Computed values

When the (010) surface of beta-WP₂ (film thickness 11.1 Å) is calculated with LDA (remark: doubtful: it includes the strain energy of another functional's geometry), the E_surf is 1.83 J/m^2.

We ran r2SCAN on a neutral Bᵢ center in 1T-PdTe₂ (Te-rich environment, 27 atoms per supercell) and found that its formation energy E_f is 2.20 eV.

When the (010) surface of delta-PbRbI₃ (film thickness 9.5 Å) is calculated with PBEsol, the E_surf is 0.17 J/m^2.

When the (11-20) surface of hexagonal LuTe (P6₃/mmc, No. 194) (film thickness 10.0 Å) is calculated with PET-OMAD-S (machine-learned potential), the E_surf is 0.71 J/m^2.

When the (001) surface of SrSnP (P4/nmm) (8.9 Å film) is calculated with r2SCAN (remark: doubtful), the vacuum work function is 4.61 eV.

We ran revPBE on hexagonal SnTi₂ (P6₃/mmc, No. 194) (remark: doubtful: the average over energy may be far from the value at the Fermi level itself, and can even change the other way) and found that its electronic density of states near the Fermi level (within about 0.4 eV) is 0.984 states/eV per atom.

When GaAlSbAs (I212121) is calculated with PBEsol (remark: doubtful), the ε(0) is 16.2.

When the (11-20) surface of Ti (P6/mmm) (4.6 Å film) is calculated with PBE, the mean NN distance is 2.668 Å, the film thickness measured between the outermost atomic centers is 2.404 Å and the shortest interatomic distance is 2.648 Å.

When the (100) surface of orthorhombic PdPtW (Imm2, No. 44) (film thickness 4.1 Å) is calculated with PBEsol, the mean NN distance is 2.600 Å, the film thickness measured between the outermost atomic centers is 2.710 Å and the shortest interatomic distance is 2.306 Å.

We ran r2SCAN on HfTiSi4 (F222) and found that its electronic density of states near the Fermi level (within about 0.4 eV) is 0.319 states/eV per atom.

We ran r2SCAN on the (100) surface of orthorhombic AlY₂Si₂ (Immm, No. 71) (film thickness 8.1 Å) and found that its vacuum work function is 3.66 eV.

We ran r2SCAN on PbHg2SeTe2 (Cm) and found that its harmonic average of the effective mass of holes over crystal directions is 0.535 m0.

We ran PBE on the (110) surface of B2 AlNi (film thickness 6.1 Å) and found that its electronic density of states near the Fermi level (within about 0.2 eV) is 0.533 states/eV per atom.

When the (110) surface of Heusler Ni₂MnSb (Fm-3m, No. 225) (film thickness 6.3 Å) is calculated with PBEsol, the electronic density of states near the Fermi level (within about 0.2 eV) is 0.709 states/eV per atom, the spin polarization near the Fermi level is -13.84 % and the largest atomic spin magnetic moment is 3.667 Bohr magnetons.

When the (100) surface of monoclinic AlIn₂Cu₃O₆ (C2/m, No. 12) (film thickness 7.1 Å) is calculated with LDA (remark: doubtful: the gap is so narrow that the bands may be crossed or inverted), the calculated band gap Eg is 0.12 eV.

We ran PBEsol on HfZr2N3 (P-3m1) and found that its electronic density of states near the Fermi level (within about 0.4 eV) is 0.307 states/eV per atom.

When a neutral V_{Ta} center (site 2 of 2) in monoclinic Ta₂YLuO₈ (P2, No. 3) (24-atom simulation cell, with respect to the elemental phases) is calculated with PBE, the formation energy E_f is 15.01 eV.

We ran PBEsol on the (010) surface of orthorhombic Al₂Ti₂CN (Imm2, No. 44) (film thickness 8.3 Å) and found that its vacuum work function is 3.83 eV.

We ran LDA on In substituting for Ba in Ba2ZrSnO6 (P4/mmm) (12.5% In) and found that its calculated width of the largest electronic gap close to EF is 1.757 eV and its calculated gap between the highest occupied and lowest unoccupied levels is 0.214 eV. When undoped BaZr0.5Sn0.5O3 (alloy, Pm-3m) is measured, the band gap is 4.2 eV (UV-vis diffuse reflectance at room temperature).

We ran PBE on an As_{Si} center (next to 1 C) in monoclinic CSi₂ (C2/m, No. 12) (x_As = 12.5%) and found that its electronic density of states near the Fermi level (within about 0.4 eV) is 0.218 states/eV per atom.

We ran LDA on trigonal AlGaCu₂O₄ (P-3m1, No. 164) and found that its mean atomic volume is 10.2 A^3/atom.

When trigonal MoHfC (P3m1, No. 156) is calculated with PET-OMat-S (machine-learned potential), the second-order elastic constant C44 is 66.92 GPa.

When the (100) surface of orthorhombic In₃PAsSb (Imm2, No. 44) (film thickness 8.9 Å) is calculated with PBEsol, the ionization potential (IP) is 4.64 eV.

We ran PBE+D3(BJ) on a neutral V_{Ga} center (next to 1 Ga and 3 Se) in trigonal Ga₃InTeSe₃ (P3m1, No. 156) (-0.75% biaxial epitaxial strain on (0001) (ordered-phase indexing), 32-atom simulation cell) (remark: doubtful) and found that its net spin magnetization integrated over the cell is 0.333 Bohr magnetons and its largest atomic spin magnetic moment is 0.055 Bohr magnetons.

We ran SevenNet-0 (machine-learned potential) on a neutral V_{O} center in tetragonal HfO₂ (P4₂/nmc, No. 137) ((001) biaxial strain ε = +2.25%, 24-atom cell, Hf-rich limit) and found that its formation energy E_f is 1.67 eV.

When the (100) surface of tetragonal Pd₂LaSb₂ (P4/nmm, No. 129) (film thickness 9.4 Å) is calculated with PET-MAD-S 1.6 (machine-learned potential), the E_surf is 0.75 J/m^2.

When the (110) surface of cubic GeCo (Pm-3m, No. 221) (film thickness 8.3 Å) is calculated with PBE, the total magnetic moment per atom is 0.30 Bohr magnetons per atom.

When the (110) surface of cubic BN (F-43m, No. 216) (film thickness 5.1 Å) is calculated with PBE, the ionization potential (IP) is 6.46 eV.

We ran PBE+D3(BJ) on an isolated sheet of orthorhombic LaCeTe₆ (Amm2, No. 38) (1 layer thick) and found that its vacuum work function is 4.79 eV.

We ran PBEsol on a neutral Cd_{P} center in rhombohedral Cd₂PCl (R3m, No. 160) (calculated in a cell of 28 atoms) and found that its calculated width of the largest electronic gap close to EF is 0.645 eV and its calculated gap between the highest occupied and lowest unoccupied levels is 0.000 eV.

We ran HSE06 on an isolated sheet of ordered WSe₀.₅Te₁.₅ and found that its calculated band gap Eg is 0.38 eV.

We ran MACE-MPA-0 (machine-learned potential) on the (001) surface of B27 TiSi (film thickness 19.9 Å) and found that its E_surf is 2.36 J/m^2.